First-principles data

r²SCAN predicts that α-MoSi2 (I4/mmm) has an elastic constant C12 of 114 GPa and an elastic constant C13 of 93.3 GPa. Experimentally, it has a C12 of 104.2 GPa and a C13 of 87.5 GPa (C11b, single crystal, 0 K values).